Relaxed structures from a DFT study of interstitial K in C (Fd-3m)

They can include metastable forms and reference structures, such as a clean host or a free molecule. Learned potentials proposed many of the starting structures, and made any amorphous part.

A periodic cell (C128K, charge -3), relaxed in r2SCAN with forces of up to 0.34 eV/Å left:
129
Lattice="7.1195 -7.1195 0 7.1195 0 7.1195 0 -7.1195 7.1195" pbc="T T T"
C 6.683 -5.777 1.337
C 4.902 -3.996 1.34
C 3.13 -2.242 1.32
C 1.28 -0.467 1.3
C 7.56 -8.461 2.228
C 5.79 -6.668 2.234
C 4.011 -4.887 2.235
C 2.233 -3.109 2.236
C 3.037 -0.528 2.914
C 6.679 -7.56 3.125
C 4.904 -5.777 3.124
C 8.434 -5.793 3.089
C 3.125 -3.998 3.127
C 6.684 -3.996 3.113
C 1.348 -2.212 3.13
C 4.902 -2.226 3.114
C 7.571 -10.228 4.009
C 5.789 -8.445 4.014
C 9.382 -8.419 3.998
C 4.01 -6.666 4.015
C 7.562 -6.658 4.007
C 2.231 -4.888 4.015
C 5.789 -4.888 4.009
C 4.019 -3.108 4.013
K 11.166 -6.744 4.645
C 6.684 -9.337 4.9
C 4.9 -7.556 4.907
C 8.472 -7.527 4.893
C 3.121 -5.779 4.91
C 6.676 -5.775 4.902
C 1.341 -3.997 4.899
C 4.906 -4.01 4.909
C 8.44 -3.978 4.863
C 6.72 -2.257 4.89
C 3.153 -2.207 4.9
C 9.887 -5.415 5.21
C 5.332 -0.861 5.29
C 7.552 -12.019 5.776
C 5.779 -10.237 5.779
C 9.363 -10.209 5.776
C 4.007 -8.446 5.794
C 7.582 -8.436 5.779
C 2.228 -6.662 5.801
C 5.79 -6.664 5.792
C 4.004 -4.89 5.8
C 7.558 -4.882 5.788
C 5.807 -3.14 5.801
C 11.209 -8.547 5.879
C 9.279 -6.6 5.853
C 6.673 -11.119 6.674
C 4.903 -9.344 6.675
C 8.466 -9.327 6.673
C 3.123 -7.551 6.691
C 6.688 -7.558 6.675
C 10.254 -7.558 6.702
C 1.337 -5.754 6.682
C 4.897 -5.78 6.691
C 8.419 -5.775 6.721
C 12.021 -5.787 6.7
C 3.101 -3.993 6.68
C 6.689 -4.012 6.674
C 10.239 -3.956 6.722
C 4.913 -2.277 6.735
C 8.476 -2.225 6.676
C 6.737 -0.448 6.734
C 9.267 -11.924 7.484
C 7.579 -13.786 7.583
C 5.784 -12.011 7.568
C 4.006 -10.217 7.581
C 7.559 -10.217 7.565
C 11.133 -10.24 7.584
C 2.224 -8.459 7.562
C 5.805 -8.462 7.555
C 12.93 -8.467 7.609
C 9.354 -8.442 7.57
C 4.038 -6.695 7.581
C 7.56 -6.664 7.58
C 11.133 -6.669 7.586
C 5.801 -4.883 7.563
C 9.339 -4.874 7.597
C 7.576 -3.114 7.574
C 8.457 -11.114 8.428
C 6.683 -9.338 8.45
C 4.937 -7.592 8.425
C 6.707 -5.786 8.443
C 4.932 -3.937 8.424
C 10.243 -9.338 8.459
C 8.461 -7.557 8.462
C 12.031 -7.566 8.477
C 10.239 -5.773 8.472
C 8.46 -3.996 8.479
C 6.692 -2.226 8.486
C 3.29 -5.937 8.687
C 9.194 -13.871 9.274
C 7.558 -12.007 9.337
C 11.214 -11.853 9.274
C 5.793 -10.227 9.35
C 9.35 -10.216 9.338
C 12.925 -10.216 9.347
C 4.004 -8.51 9.295
C 7.571 -8.45 9.348
C 5.854 -6.659 9.299
C 11.131 -8.447 9.356
C 9.35 -6.668 9.356
C 7.571 -4.891 9.357
C 3.695 -6.351 9.968
C 4.989 -5.693 10.042
C 10.256 -11.086 10.214
C 8.461 -9.341 10.23
C 12.023 -9.335 10.245
C 6.691 -7.559 10.238
C 10.242 -7.558 10.245
C 8.461 -5.781 10.248
C 6.675 -4.005 10.251
C 9.332 -11.987 11.097
C 12.881 -12.042 11.125
C 7.573 -10.238 11.113
C 11.12 -10.218 11.13
C 5.845 -8.502 11.149
C 9.349 -8.448 11.13
C 7.57 -6.677 11.134
C 11.994 -11.127 12.017
C 10.238 -9.331 12.024
C 8.471 -7.562 12.029
C 6.671 -5.806 12.022
C 9.342 -10.218 12.908
C 7.599 -8.466 12.923
C 13.003 -13.859 12.995
C 11.066 -11.939 12.97

A periodic cell (C128K, charge -2, net moment 1 μB), relaxed in r2SCAN with forces of up to 0.34 eV/Å left:
129
Lattice="7.1195 -7.1195 0 7.1195 0 7.1195 0 -7.1195 7.1195" pbc="T T T"
C 6.687 -5.779 1.34
C 4.904 -3.995 1.344
C 3.132 -2.232 1.325
C 1.3 -0.452 1.302
C 7.575 -8.451 2.232
C 5.795 -6.671 2.235
C 4.013 -4.887 2.236
C 2.236 -3.102 2.238
C 3.086 -0.468 2.901
C 6.687 -7.559 3.123
C 4.907 -5.779 3.122
C 8.45 -5.784 3.095
C 3.127 -3.996 3.125
C 6.686 -3.999 3.113
C 1.36 -2.204 3.134
C 4.906 -2.219 3.113
C 7.571 -10.228 4.01
C 5.791 -8.449 4.008
C 9.38 -8.42 4.01
C 4.012 -6.67 4.009
C 7.573 -6.661 4.003
C 2.23 -4.888 4.01
C 5.793 -4.89 4.006
C 4.022 -3.107 4.009
K 11.18 -6.713 4.761
C 6.684 -9.338 4.898
C 4.905 -7.561 4.898
C 8.474 -7.527 4.9
C 3.122 -5.779 4.897
C 6.682 -5.775 4.898
C 1.343 -3.998 4.898
C 4.911 -4.007 4.899
C 8.432 -3.969 4.88
C 6.721 -2.26 4.888
C 3.157 -2.21 4.906
C 9.897 -5.428 5.2
C 5.312 -0.846 5.265
C 7.562 -12.017 5.783
C 5.782 -10.235 5.781
C 9.362 -10.217 5.78
C 4.009 -8.45 5.783
C 7.581 -8.439 5.781
C 2.229 -6.67 5.783
C 5.792 -6.667 5.783
C 4.013 -4.888 5.782
C 7.556 -4.881 5.795
C 5.809 -3.142 5.8
C 11.21 -8.559 5.885
C 9.265 -6.6 5.864
C 6.677 -11.122 6.674
C 4.902 -9.342 6.672
C 8.468 -9.331 6.673
C 3.121 -7.559 6.67
C 6.686 -7.557 6.673
C 10.258 -7.564 6.708
C 1.334 -5.777 6.667
C 4.903 -5.779 6.67
C 8.413 -5.772 6.733
C 12.029 -5.788 6.712
C 3.125 -3.989 6.666
C 6.687 -4.01 6.679
C 10.234 -3.949 6.736
C 4.923 -2.285 6.737
C 8.473 -2.224 6.68
C 6.746 -0.456 6.743
C 9.331 -11.991 7.521
C 5.796 -8.455 7.545
C 4.007 -6.667 7.547
C 7.582 -13.794 7.583
C 5.79 -12.008 7.576
C 4.006 -10.213 7.585
C 7.569 -10.227 7.56
C 11.143 -10.242 7.581
C 2.225 -8.455 7.561
C 12.935 -8.472 7.613
C 9.353 -8.448 7.575
C 7.555 -6.663 7.584
C 11.138 -6.674 7.592
C 5.796 -4.885 7.562
C 9.336 -4.874 7.605
C 7.575 -3.114 7.58
C 8.46 -11.116 8.442
C 4.911 -7.568 8.424
C 3.107 -5.762 8.407
C 6.697 -5.789 8.446
C 4.913 -3.956 8.425
C 6.683 -9.338 8.451
C 10.246 -9.342 8.459
C 8.458 -7.558 8.463
C 12.032 -7.567 8.479
C 10.241 -5.776 8.474
C 8.459 -3.995 8.486
C 6.694 -2.232 8.49
C 9.272 -13.803 9.251
C 7.563 -12.008 9.342
C 11.141 -11.935 9.252
C 5.793 -10.228 9.349
C 9.352 -10.221 9.342
C 4.012 -8.491 9.288
C 7.571 -8.45 9.349
C 5.834 -6.67 9.29
C 12.911 -10.235 9.351
C 11.133 -8.452 9.355
C 9.349 -6.67 9.355
C 7.563 -4.895 9.358
C 4.93 -5.744 10.02
C 10.835 -13.488 10.183
C 10.249 -11.104 10.216
C 8.461 -9.342 10.232
C 12.022 -9.344 10.244
C 6.683 -7.561 10.235
C 10.242 -7.561 10.241
C 8.459 -5.783 10.246
C 6.67 -4.015 10.254
C 9.328 -11.984 11.11
C 12.886 -12.037 11.136
C 7.575 -10.238 11.119
C 11.124 -10.23 11.123
C 5.843 -8.502 11.139
C 9.35 -8.452 11.127
C 7.568 -6.679 11.13
C 11.994 -11.129 12.022
C 10.238 -9.339 12.019
C 8.467 -7.567 12.02
C 6.674 -5.808 12.027
C 9.339 -10.216 12.915
C 7.599 -8.469 12.921
C 13.019 -13.863 13.01
C 11.065 -11.922 12.987

A periodic cell (C128K, net moment 1 μB), relaxed in r2SCAN with forces of up to 0.37 eV/Å left:
129
Lattice="7.1195 -7.1195 0 7.1195 0 7.1195 0 -7.1195 7.1195" pbc="T T T"
C 6.687 -5.782 1.342
C 4.904 -3.998 1.344
C 3.132 -2.234 1.325
C 1.313 -0.445 1.303
C 7.577 -8.448 2.233
C 5.796 -6.67 2.236
C 4.014 -4.888 2.237
C 2.237 -3.103 2.24
C 3.092 -0.487 2.918
C 6.687 -7.56 3.123
C 4.906 -5.78 3.122
C 8.454 -5.785 3.103
C 3.127 -3.998 3.124
C 6.687 -4.001 3.115
C 1.358 -2.207 3.132
C 4.908 -2.229 3.11
C 7.572 -10.229 4.01
C 5.793 -8.45 4.009
C 9.388 -8.414 4.007
C 4.013 -6.671 4.009
C 7.571 -6.661 4.005
C 2.232 -4.889 4.01
C 5.796 -4.89 4.007
C 4.023 -3.113 4.006
K 11.141 -6.672 4.831
C 6.685 -9.34 4.896
C 4.905 -7.561 4.897
C 8.469 -7.525 4.901
C 3.124 -5.78 4.896
C 6.683 -5.775 4.899
C 1.343 -3.999 4.896
C 4.911 -4.005 4.898
C 8.431 -3.965 4.898
C 6.722 -2.258 4.895
C 3.157 -2.218 4.901
C 5.208 -0.744 5.137
C 9.948 -5.481 5.152
C 7.564 -12.016 5.78
C 5.786 -10.235 5.782
C 9.358 -10.221 5.78
C 4.011 -8.451 5.782
C 7.578 -8.443 5.782
C 2.232 -6.671 5.781
C 5.794 -6.669 5.782
C 4.014 -4.889 5.781
C 7.553 -4.877 5.801
C 5.808 -3.134 5.8
C 11.205 -8.563 5.873
C 9.246 -6.602 5.877
C 6.679 -11.123 6.672
C 4.903 -9.343 6.672
C 8.468 -9.334 6.672
C 3.123 -7.562 6.667
C 6.687 -7.558 6.672
C 10.248 -7.563 6.719
C 1.336 -5.78 6.664
C 4.906 -5.779 6.667
C 8.405 -5.763 6.744
C 12.026 -5.785 6.72
C 3.125 -3.993 6.664
C 6.684 -4.005 6.685
C 10.226 -3.941 6.745
C 4.923 -2.279 6.737
C 8.469 -2.22 6.685
C 6.743 -0.461 6.738
C 9.337 -11.997 7.528
C 5.798 -8.456 7.545
C 4.01 -6.669 7.542
C 7.581 -13.796 7.576
C 5.795 -12.008 7.579
C 4.007 -10.214 7.585
C 7.571 -10.228 7.559
C 11.139 -10.238 7.574
C 2.23 -8.453 7.561
C 9.351 -8.452 7.578
C 12.931 -8.469 7.606
C 7.557 -6.664 7.584
C 11.134 -6.673 7.599
C 5.795 -4.888 7.561
C 9.334 -4.872 7.61
C 7.574 -3.112 7.582
C 8.461 -11.117 8.445
C 6.685 -9.341 8.45
C 4.917 -7.573 8.421
C 3.103 -5.758 8.387
C 6.698 -5.788 8.444
C 4.908 -3.968 8.424
C 10.247 -9.343 8.461
C 8.461 -7.559 8.463
C 12.031 -7.567 8.478
C 10.239 -5.775 8.478
C 8.456 -3.993 8.489
C 6.693 -2.229 8.485
C 9.285 -13.799 9.258
C 7.569 -12.008 9.343
C 11.143 -11.942 9.256
C 5.797 -10.235 9.345
C 9.351 -10.226 9.343
C 4.018 -8.496 9.287
C 7.576 -8.454 9.345
C 5.837 -6.674 9.289
C 12.91 -10.234 9.352
C 11.132 -8.454 9.356
C 9.35 -6.672 9.356
C 7.565 -4.895 9.359
C 4.946 -5.749 10.036
C 10.86 -13.52 10.233
C 10.249 -11.107 10.222
C 8.464 -9.342 10.234
C 12.024 -9.342 10.243
C 6.693 -7.563 10.229
C 10.244 -7.562 10.242
C 8.462 -5.782 10.244
C 6.67 -4.013 10.251
C 9.32 -11.975 11.119
C 12.876 -12.045 11.127
C 7.575 -10.234 11.128
C 11.123 -10.227 11.124
C 5.841 -8.499 11.12
C 9.352 -8.453 11.127
C 7.575 -6.681 11.126
C 11.99 -11.123 12.021
C 10.239 -9.338 12.02
C 8.469 -7.567 12.018
C 6.681 -5.812 12.021
C 9.338 -10.211 12.921
C 7.596 -8.466 12.92
C 13.025 -13.864 12.995
C 11.063 -11.902 12.999

A periodic cell (C128K, charge +1), relaxed in r2SCAN with forces of up to 0.34 eV/Å left:
129
Lattice="7.1195 -7.1195 0 7.1195 0 7.1195 0 -7.1195 7.1195" pbc="T T T"
C 6.678 -5.781 1.339
C 4.898 -4.009 1.338
C 3.108 -2.24 1.34
C 1.292 -0.487 1.337
C 7.469 -8.522 2.206
C 5.772 -6.663 2.219
C 4.003 -4.894 2.225
C 2.22 -3.135 2.22
C 6.63 -7.572 3.111
C 4.892 -5.774 3.12
C 8.454 -5.797 3.105
C 3.12 -4.014 3.122
C 6.681 -4.008 3.115
C 1.314 -2.275 3.107
C 4.898 -2.235 3.116
C 3.107 -0.462 3.106
C 9.324 -8.468 3.988
C 7.556 -6.69 3.991
C 4.001 -6.64 4.038
C 2.265 -4.909 4.04
C 5.79 -4.898 4.003
C 4.005 -3.12 4.003
C 7.683 -10.32 4.096
C 5.713 -8.342 4.095
C 6.681 -9.351 4.94
C 8.449 -7.574 4.881
C 3.138 -5.772 4.936
C 6.678 -5.801 4.885
C 10.244 -5.78 4.873
C 4.903 -4.007 4.894
C 8.465 -4.013 4.88
C 3.108 -2.223 4.878
C 6.683 -2.231 4.888
C 4.9 -0.43 4.87
C 4.879 -7.511 4.967
C 1.417 -4.025 4.974
C 11.096 -8.409 5.721
C 7.593 -12.028 5.824
C 5.788 -10.24 5.808
C 9.387 -10.23 5.827
C 3.989 -8.451 5.822
C 7.572 -8.463 5.791
C 2.235 -6.676 5.809
C 5.791 -6.679 5.803
C 9.344 -6.669 5.761
C 4.045 -4.881 5.826
C 7.58 -4.92 5.752
C 5.781 -3.119 5.765
C 6.699 -4.063 6.636
C 4.881 -2.117 6.559
C 6.688 -0.402 6.64
C 6.688 -11.131 6.691
C 4.893 -9.351 6.692
C 8.464 -9.342 6.686
C 3.106 -7.578 6.703
C 6.688 -7.584 6.681
C 10.224 -7.541 6.653
C 1.363 -5.783 6.703
C 4.927 -5.833 6.679
C 8.465 -5.8 6.66
C 12.021 -5.778 6.667
C 3.172 -3.965 6.722
C 10.233 -4.008 6.673
C 8.45 -2.243 6.667
C 12.895 -8.355 7.437
C 11.117 -6.654 7.549
C 5.9 -5.066 7.54
C 7.558 -3.149 7.497
C 7.567 -13.79 7.569
C 5.788 -12.015 7.568
C 9.375 -12.004 7.592
C 4.001 -10.244 7.57
C 7.575 -10.238 7.573
C 11.086 -9.997 7.555
C 2.204 -8.478 7.576
C 5.792 -8.469 7.573
C 9.32 -8.419 7.562
C 4.008 -6.702 7.577
C 7.601 -6.721 7.563
C 9.344 -4.9 7.554
C 6.545 -2.261 8.176
C 5.222 -3.08 8.259
C 12.01 -7.529 8.43
C 5.026 -4.37 8.394
C 8.454 -4.018 8.445
C 8.469 -11.12 8.463
C 6.683 -9.355 8.461
C 10.181 -9.25 8.457
C 4.903 -7.59 8.463
C 8.466 -7.568 8.454
C 6.751 -5.882 8.452
C 3.107 -5.826 8.466
C 10.234 -5.779 8.451
C 9.32 -13.828 9.343
C 11.142 -12.065 9.317
C 7.57 -12.015 9.345
C 5.788 -10.241 9.347
C 9.348 -10.212 9.336
C 4.002 -8.472 9.347
C 7.573 -8.463 9.346
C 11.066 -8.365 9.347
C 5.814 -6.719 9.348
C 7.636 -4.977 9.338
C 9.351 -6.671 9.352
K 12.959 -10.181 10.117
C 10.256 -11.098 10.204
C 8.459 -9.341 10.24
C 6.693 -7.589 10.244
C 4.935 -5.824 10.239
C 8.51 -5.824 10.249
C 10.208 -7.506 10.252
C 6.974 -4.316 10.438
C 11.725 -9.038 10.457
C 11.128 -13.8 11.108
C 9.357 -12.013 11.1
C 7.572 -10.239 11.12
C 5.788 -8.463 11.121
C 9.331 -8.44 11.14
C 7.587 -6.7 11.14
C 12.968 -12.118 11.181
C 11.033 -10.177 11.184
C 12.024 -11.124 12.033
C 8.462 -7.569 12.027
C 10.182 -9.336 12.069
C 6.702 -5.83 12.062
C 12.914 -13.792 12.901
C 11.125 -12.014 12.897
C 9.326 -10.239 12.917
C 7.568 -8.454 12.899

A periodic cell (C128K, net moment 1 μB), relaxed in r2SCAN with forces of up to 0.35 eV/Å left:
129
Lattice="7.1195 -7.1195 0 7.1195 0 7.1195 0 -7.1195 7.1195" pbc="T T T"
C 7.192 -7.015 0.665
C 4.891 -4.001 1.322
C 3.089 -2.198 1.322
C 6.559 -5.86 1.387
C 1.231 -0.53 1.391
C 3.995 -4.889 2.199
C 2.197 -3.091 2.199
C 7.523 -8.486 2.264
C 5.723 -6.684 2.263
C 6.643 -7.566 3.142
C 4.875 -5.788 3.103
C 8.446 -5.764 3.145
C 3.106 -3.983 3.053
C 6.661 -3.99 3.12
C 1.301 -2.214 3.103
C 4.876 -2.215 3.105
C 3.103 -0.429 3.122
C 7.51 -10.181 3.939
C 4.024 -6.697 3.938
C 2.216 -4.869 3.886
C 5.763 -8.445 4.038
C 9.314 -8.443 3.992
C 7.542 -6.666 4.017
C 5.763 -4.893 3.993
C 3.98 -3.109 3.977
C 3.193 -5.838 4.723
C 1.248 -3.892 4.724
C 6.655 -9.331 4.899
C 4.879 -7.553 4.898
C 8.437 -7.553 4.896
C 6.655 -5.773 4.897
C 10.219 -5.781 4.918
C 4.864 -4.009 4.87
C 8.429 -3.991 4.919
C 3.082 -2.225 4.867
C 6.626 -2.23 4.915
C 4.86 -0.465 4.915
C 7.536 -11.941 5.616
C 2.265 -6.672 5.615
C 9.26 -10.224 5.67
C 3.978 -4.948 5.67
C 5.783 -10.228 5.81
C 11.068 -8.492 5.803
C 3.979 -8.422 5.809
C 7.548 -8.439 5.783
C 5.767 -6.659 5.785
C 9.32 -6.67 5.796
C 7.535 -4.887 5.795
C 5.713 -3.139 5.802
C 1.707 -5.383 5.862
C 2.717 -4.372 6.281
C 6.706 -11.137 6.686
C 4.881 -9.326 6.688
C 8.449 -9.336 6.655
C 6.657 -7.553 6.676
C 10.206 -7.571 6.683
C 3.07 -7.504 6.687
C 4.871 -5.761 6.658
C 8.43 -5.777 6.681
C 11.996 -5.793 6.68
C 6.637 -4.002 6.683
C 10.218 -3.994 6.683
C 4.758 -2.332 6.713
C 8.415 -2.213 6.68
C 6.559 -0.53 6.69
K 8.512 -12.805 7.617
C 5.778 -12.036 7.565
C 3.988 -10.22 7.567
C 7.592 -10.202 7.573
C 9.335 -8.454 7.579
C 12.78 -8.547 7.568
C 2.169 -8.431 7.567
C 5.769 -8.438 7.572
C 7.539 -6.667 7.568
C 11.097 -6.684 7.566
C 4.004 -6.615 7.575
C 5.753 -4.873 7.579
C 9.322 -4.885 7.563
C 7.523 -3.111 7.568
C 9.947 -11.374 7.722
C 11.04 -10.284 7.795
C 10.217 -5.781 8.441
C 8.427 -3.994 8.443
C 8.574 -10.915 8.519
C 6.666 -9.331 8.46
C 8.432 -7.562 8.454
C 11.963 -7.582 8.473
C 4.878 -7.542 8.46
C 6.646 -5.777 8.455
C 3.287 -5.638 8.521
C 6.626 -2.247 8.472
C 10.226 -9.282 8.563
C 4.925 -3.985 8.56
C 5.772 -10.227 9.339
C 3.981 -8.436 9.339
C 9.325 -6.673 9.329
C 7.532 -4.881 9.331
C 9.335 -13.774 9.388
C 7.555 -11.996 9.387
C 12.897 -10.228 9.383
C 7.543 -8.442 9.36
C 11.1 -8.427 9.384
C 5.767 -6.666 9.362
C 11.202 -11.991 9.468
C 9.337 -10.122 9.47
C 6.652 -7.561 10.239
C 10.217 -7.559 10.234
C 8.431 -5.778 10.192
C 6.647 -3.991 10.236
C 10.236 -11.092 10.31
C 8.422 -9.302 10.301
C 12.001 -9.328 10.272
C 4.908 -5.785 10.298
C 5.754 -8.454 11.133
C 9.313 -8.433 11.15
C 7.54 -6.667 11.11
C 11.108 -13.798 11.154
C 9.33 -11.998 11.161
C 12.894 -12.016 11.151
C 7.527 -10.223 11.154
C 11.116 -10.209 11.178
C 12.01 -11.117 12.046
C 10.21 -9.318 12.05
C 8.421 -7.558 12.001
C 6.653 -5.788 12.003
C 12.87 -13.813 12.915
C 11.11 -12.01 12.922
C 9.316 -10.219 12.925
C 7.513 -8.456 12.916

A periodic cell (C128K, charge -1, net moment 2 μB), relaxed in r2SCAN with forces of up to 0.35 eV/Å left:
129
Lattice="7.1195 -7.1195 0 7.1195 0 7.1195 0 -7.1195 7.1195" pbc="T T T"
C 4.935 -4.037 1.244
C 6.655 -5.786 1.344
C 1.313 -0.415 1.365
C 4.024 -4.988 1.95
C 5.717 -6.636 2.235
C 2.862 -4.261 2.225
K 1.945 -2.477 2.18
C 7.411 -8.335 2.338
C 8.429 -5.78 3.136
C 4.81 -5.744 3.073
C 6.643 -4.01 3.125
C 4.852 -2.265 3.116
C 3.086 -0.46 3.124
C 6.56 -7.472 3.152
C 8.044 -8.998 3.546
C 2.938 -3.946 3.509
C 5.722 -8.426 4.038
C 3.95 -6.64 4.005
C 7.513 -6.633 4.042
C 5.724 -4.873 4.004
C 7.482 -10.226 4.104
C 9.278 -8.397 4.114
C 3.962 -3.113 4.093
C 2.119 -4.897 4.182
C 4.854 -7.536 4.902
C 6.631 -5.757 4.911
C 10.225 -5.807 4.896
C 4.886 -3.993 4.945
C 8.443 -4.014 4.906
C 6.668 -2.244 4.918
C 4.883 -0.477 4.9
C 6.606 -9.344 4.954
C 8.422 -7.52 4.96
C 3.072 -5.783 4.95
C 1.252 -4.016 5.002
C 3.085 -2.214 4.957
C 7.52 -12.024 5.841
C 5.766 -10.241 5.793
C 9.307 -10.237 5.842
C 11.109 -8.478 5.806
C 3.997 -8.44 5.774
C 7.528 -8.445 5.835
C 2.211 -6.67 5.805
C 5.758 -6.661 5.805
C 9.329 -6.687 5.797
C 3.988 -4.891 5.825
C 7.551 -4.899 5.799
C 5.791 -3.126 5.829
C 4.916 -9.355 6.632
C 8.442 -5.831 6.646
C 6.658 -11.14 6.687
C 8.427 -9.347 6.715
C 6.656 -7.562 6.703
C 10.231 -7.613 6.665
C 3.115 -7.523 6.654
C 1.316 -5.792 6.706
C 4.892 -5.769 6.707
C 12.024 -5.826 6.653
C 3.098 -4.005 6.714
C 6.704 -4.008 6.723
C 10.245 -4.046 6.651
C 4.895 -2.241 6.707
C 8.49 -2.241 6.696
C 6.678 -0.472 6.693
C 5.803 -12.032 7.535
C 4.06 -10.239 7.488
C 2.294 -8.402 7.501
C 11.15 -6.785 7.506
C 9.376 -5.058 7.471
C 7.548 -13.802 7.588
C 9.328 -12.02 7.595
C 7.54 -10.246 7.589
C 11.119 -10.247 7.598
C 5.779 -8.455 7.57
C 9.329 -8.473 7.585
C 12.917 -8.482 7.593
C 4.006 -6.657 7.582
C 7.554 -6.69 7.58
C 5.799 -4.895 7.603
C 7.622 -3.135 7.601
C 3.419 -9.143 8.171
C 10.285 -5.955 8.319
C 8.435 -11.132 8.478
C 6.652 -9.357 8.47
C 10.224 -9.357 8.478
C 8.443 -7.585 8.476
C 12.016 -7.598 8.46
C 4.921 -7.537 8.474
C 3.107 -5.784 8.479
C 6.685 -5.801 8.488
C 8.673 -4.365 8.533
C 4.898 -4.013 8.486
C 6.685 -2.239 8.511
C 5.752 -10.266 9.339
C 4.043 -8.441 9.31
C 9.324 -13.789 9.367
C 7.538 -12.018 9.363
C 11.119 -12.023 9.368
C 9.33 -10.246 9.365
C 12.908 -10.249 9.375
C 7.545 -8.474 9.362
C 11.117 -8.474 9.362
C 5.796 -6.676 9.362
C 9.355 -6.714 9.351
C 7.592 -4.97 9.389
C 10.223 -7.58 10.248
C 4.894 -5.801 10.249
C 10.225 -11.135 10.253
C 8.441 -9.357 10.252
C 12.002 -9.351 10.258
C 6.662 -7.589 10.258
C 8.448 -5.827 10.306
C 6.692 -4.015 10.255
C 11.11 -13.821 11.13
C 9.329 -12.024 11.138
C 12.906 -12.033 11.135
C 7.546 -10.247 11.137
C 11.115 -10.246 11.137
C 5.761 -8.492 11.131
C 9.333 -8.47 11.141
C 7.555 -6.714 11.158
C 12.016 -11.139 12.016
C 10.231 -9.353 12.023
C 8.45 -7.585 12.043
C 6.667 -5.809 12.036
C 12.902 -13.828 12.904
C 11.129 -12.043 12.886
C 9.347 -10.258 12.91
C 7.57 -8.479 12.928

A periodic cell (C128K, charge +1), relaxed in r2SCAN with forces of up to 0.59 eV/Å left:
129
Lattice="7.1195 -7.1195 0 7.1195 0 7.1195 0 -7.1195 7.1195" pbc="T T T"
C 7.205 -6.994 0.64
C 4.889 -4 1.321
C 3.09 -2.201 1.322
C 6.556 -5.85 1.387
C 1.24 -0.526 1.386
C 3.994 -4.889 2.199
C 2.198 -3.094 2.199
C 7.523 -8.484 2.264
C 5.72 -6.689 2.265
C 6.644 -7.566 3.143
C 4.874 -5.786 3.103
C 8.446 -5.763 3.147
C 3.106 -3.984 3.058
C 6.661 -3.989 3.119
C 1.304 -2.214 3.1
C 4.875 -2.214 3.103
C 3.101 -0.428 3.118
C 7.511 -10.186 3.941
C 4.017 -6.697 3.939
C 2.212 -4.87 3.888
C 5.761 -8.444 4.037
C 9.314 -8.443 3.992
C 7.543 -6.665 4.018
C 5.765 -4.893 3.993
C 3.981 -3.107 3.976
C 3.182 -5.83 4.729
C 1.251 -3.899 4.728
C 6.656 -9.331 4.899
C 4.877 -7.551 4.901
C 8.437 -7.554 4.897
C 6.655 -5.772 4.897
C 10.218 -5.78 4.918
C 4.864 -4.006 4.868
C 8.428 -3.991 4.918
C 3.082 -2.226 4.867
C 6.626 -2.229 4.914
C 4.859 -0.463 4.912
C 7.532 -11.947 5.612
C 2.261 -6.685 5.621
C 9.261 -10.226 5.673
C 3.981 -4.945 5.674
C 5.783 -10.227 5.807
C 11.069 -8.491 5.8
C 3.982 -8.425 5.809
C 7.548 -8.44 5.784
C 5.767 -6.658 5.786
C 9.321 -6.671 5.796
C 7.536 -4.886 5.796
C 5.716 -3.139 5.801
C 1.709 -5.395 5.887
C 2.727 -4.366 6.285
C 6.708 -11.136 6.685
C 4.882 -9.328 6.689
C 8.45 -9.336 6.657
C 6.657 -7.552 6.677
C 10.208 -7.572 6.683
C 3.076 -7.505 6.688
C 4.873 -5.759 6.659
C 8.431 -5.778 6.68
C 11.992 -5.792 6.679
C 6.637 -4.001 6.683
C 10.215 -3.994 6.683
C 4.764 -2.326 6.709
C 8.417 -2.216 6.68
C 6.559 -0.528 6.678
K 8.511 -12.793 7.596
C 5.775 -12.036 7.564
C 3.987 -10.221 7.566
C 7.592 -10.201 7.574
C 9.334 -8.454 7.58
C 12.783 -8.544 7.579
C 2.17 -8.434 7.566
C 5.77 -8.438 7.57
C 7.54 -6.667 7.568
C 11.097 -6.683 7.568
C 4.007 -6.616 7.574
C 5.755 -4.872 7.581
C 9.321 -4.887 7.563
C 7.525 -3.11 7.569
C 9.946 -11.377 7.728
C 11.04 -10.286 7.802
C 10.214 -5.782 8.443
C 8.427 -3.995 8.443
C 8.571 -10.916 8.523
C 6.665 -9.331 8.46
C 8.432 -7.562 8.454
C 11.961 -7.583 8.476
C 4.88 -7.544 8.46
C 6.647 -5.777 8.455
C 3.285 -5.643 8.522
C 6.628 -2.246 8.475
C 10.223 -9.282 8.564
C 4.926 -3.987 8.563
C 5.772 -10.227 9.336
C 3.98 -8.435 9.336
C 9.324 -6.674 9.331
C 7.533 -4.883 9.332
C 9.334 -13.763 9.384
C 7.562 -11.994 9.388
C 12.898 -10.227 9.386
C 7.543 -8.442 9.36
C 11.099 -8.429 9.387
C 5.766 -6.665 9.361
C 11.201 -11.993 9.47
C 9.336 -10.123 9.472
C 6.65 -7.561 10.236
C 10.214 -7.56 10.235
C 8.428 -5.781 10.194
C 6.648 -3.993 10.235
C 10.238 -11.091 10.31
C 8.422 -9.302 10.301
C 12 -9.329 10.273
C 4.906 -5.786 10.297
C 12.891 -12.014 11.149
C 5.753 -8.455 11.13
C 9.313 -8.435 11.15
C 7.536 -6.671 11.108
C 11.105 -13.798 11.152
C 9.33 -11.996 11.161
C 7.528 -10.222 11.153
C 11.116 -10.209 11.18
C 12.01 -11.118 12.048
C 10.211 -9.319 12.05
C 8.418 -7.562 11.999
C 6.648 -5.789 11.997
C 12.866 -13.808 12.911
C 11.107 -12.009 12.922
C 9.317 -10.221 12.923
C 7.517 -8.46 12.914
